Calculated properties

* TaO (tantalum monoxide) (space group R-3m), P = 8 GPa: LDA V/N 10.3 A^3/atom [experiment: TaO (Fm-3m) at ambient pressure: volume 10.50 Å³/atom (diffraction)]
* SbPO4 (antimony phosphate) (space group Cmcm): PBEsol+D3 V/N 12.8 A^3/atom
* Au2ZnCl4 (space group I-4): PBEsol V/N 24.2 A^3/atom
* BSb (boron antimonide) (space group P42/mnm): MACE-MPA-0+D3(BJ) (machine-learned potential) V/N 19.1 A^3/atom
* NiSi2 (nickel disilicide) (space group Fm-3m), +1% uniaxial strain parallel to [110]: vdW-DF2 V/N 14.8 A^3/atom [experiment: unstrained NiSi2 (Fm-3m): volume 13.17 Å³/atom (diffraction)]
* Ti2Tl (space group I4/mmm): MS1 V/N 18.6 A^3/atom
* Mg5STe4 (space group I-4m2): PBEsol V/N 30.8 A^3/atom
* Li2CdI4 (space group C2/m): HSE06 V/N 34.8 A^3/atom